Simulation summary

Within DFT (PBE), B2 NiMn [Pm3̄m, cubic] (1.5 GPa) is found to have a net magnetic moment of 2.2 μB per atom.

rhombohedral ordered Mg₀.₅Cd₀.₅Se [R3m, rhombohedral] was studied in DFT (PBEsol), where its volume equals 27 Å³ per atom.

Within PET-MAD-S 1.6 (machine-learned potential), La4N3F3 [P2/m] (remark: without LO-TO splitting) is found to have a highest zone-center phonon frequency of 555 cm⁻¹.

trigonal Mg₄SSeTe₂ [P3m1, trigonal] was studied in DFT (PBE), where its mean electron effective mass equals 0.21 electron masses.

Within DFT (PBEsol), tetragonal ScCdInC₂ [P4̄m2, tetragonal] is found to have a volume of 17 Å³ per atom.

Within PET-OMat-S (machine-learned potential), Hg5Se4Te [I-4m2] is found to have a bulk modulus of 39 GPa.

Within DFT (PBE), cubic ordered MgTe₀.₂₅Se₀.₇₅ [P4̄3m, cubic] is found to have a theoretical band gap of 2.1 eV.

Within DFT (PBEsol), monoclinic Pt₂MgCoO₄ [P2/m, monoclinic] is found to have a formation energy of -1.2 eV per atom.

β-Si₃N₄ was studied in HSE06+D3(BJ), where its theoretical smallest direct gap equals 5.966 eV. In the lab, Si3N4 (cubic spinel, Fd-3m) shows a band gap of 4.8 eV (powder, soft X-ray absorption and emission spectroscopy).

rock-salt SrTe ((111) in-plane biaxial strain of -2.4%) was studied in PBE0, where its theoretical smallest direct gap equals 3.733 eV. Experiment gives unstrained SrTe (Fm-3m) a smallest direct gap of 3.6 eV (optical spectroscopy).

Within DFT (r2SCAN), monoclinic ZnN₄H₈Br₂ [C2/m, monoclinic] is found to have a volume of 10 Å³ per atom.

Within PBEsol+SOC, CaO is found to have a theoretical smallest direct gap of 3.925 eV. In the lab, CaO (Fm-3m) shows a smallest direct gap of 6.88 eV (NaCl structure, 2 K, at X).

Within DFT (PBEsol), CsScBr3 [P63/mmc] is found to have a formation energy of -1.9 eV per atom.

orthorhombic Mo₂C [Pbcn, orthorhombic] ((001) in-plane biaxial strain of +2%) was studied in DFT (PBEsol), where its volume equals 13 Å³ per atom.

Within DFT (PBEsol), MnP-type NiSi [Pnma, orthorhombic] (6 GPa) is found to have a longest distance from Ni to its first shell of neighbours of 2.627 Å and a change in volume of -3.047 %.

A two-dimensional structure of TiBr₃ (in the TiCl₃ lattice) was studied in hybrid DFT (HSE06), where its net magnetic moment equals 0.2 μB per atom.

Within DFT (PBEsol), TaNbSb2 [Cc] is found to have a formation energy of -0.1 eV per atom.

hexagonal NbSn₃S₈ [P6̄m2, hexagonal] was studied in PET-MAD-S 1.6 (machine-learned potential) (remark: doubtful: it includes the strain energy of another functional's geometry), where its formation energy equals -0.4 eV per atom.

Within DFT (PBEsol), tetragonal La₃FeAl₂O₉ [P4/mmm, tetragonal] (+2% strain along [001], no Poisson relaxation) is found to have a net magnetic moment of 0.2 μB per atom.

Within rev-vdW-DF2, monoclinic Hf₂ZrTi₂N₅ [Cm, monoclinic] ((010) in-plane biaxial strain of -1.2%) is found to have a density of states within about 0.2 eV of the Fermi level of 0.391 states/eV per atom.

tetragonal Co [I4/mmm, tetragonal] was studied in DFT (PBEsol), where its volume equals 11 Å³ per atom. When Co (Fm-3m) is measured, the volume is 11.13 Å³/atom (diffraction).

Within DFT (r2SCAN), ScAu2FeO4 [C2/m] (-0.5% biaxial strain in the (001) plane) is found to have a longest distance from Fe to its first shell of neighbours of 2.057 Å and a strain normal to the (001) plane of 0.298 %.

Within DFT (PBEsol), orthorhombic In₄B₄As₃Bi₅ [Pmm2, orthorhombic] (in the In₄B₄As₃Sb₅ lattice) is found to have a mean distance to the nearest neighbour of 2.363 Å and a mean distance from the Bi site to its 2 nearest neighbours of 2.355 Å.

Within optB88-vdW, CdHgAsCl [P3m1] is found to have a volume of 32 Å³ per atom.